According to r²SCAN+rVV10, orthorhombic Fe3CoPdNi(0 1 0) (Amm2) (film 7.4 angstroms in thickness) has an E_vac − EF of 4.61 eV. According to DFT (LDA), a 2D sheet of monoclinic Ta2SSe3 (Pm) (number of layers: 1) (remark: doubtful) has an E_vac − EF of 5.79 eV. At the DFT-PBEsol level, the (11-20) surface of hexagonal FeTe (P63/mmc) (4.0 Å film) shows an E_vac − EF of 4.37 eV. Measurements on FeTe (P4/nmm) find a work function of 4.43 eV (film, 10 layers, (001) face, UPS). According to DFT (LDA), C49 TiSi2(0 0 1) (Cmcm) (film 3.6 angstroms in thickness) has an E_vac − EF of 4.55 eV. Experiment gives TiSi2 (Fddd) a work function of 4 eV (approximate mid-value of reported values).